First-principles data

Formula & Space group & Case & Method & Average volume per atom [A^3/atom] & experiment \\
\hline
MgS & P6$_{3}$mc, No. 186 & 3 GPa & CHGNet 0.3.0 (machine-learned potential) & 21.8 & MgS (Fm-3m) at ambient pressure: volume = 17.61 Å³/atom (diffraction) \\
ScInN$_{2}$ & C2/m, No. 12 & +4.5% isotropic strain within the (001) plane & GGA-PBEsol & 12.6 & - \\
CdHgZnTe3 & P3m1 & - & MACE-MPA-0 (machine-learned potential) & 34.5 & - \\
ZrW$_{3}$C$_{4}$ & R$\bar{3}$m, No. 166 & - & r²SCAN & 10.9 & - \\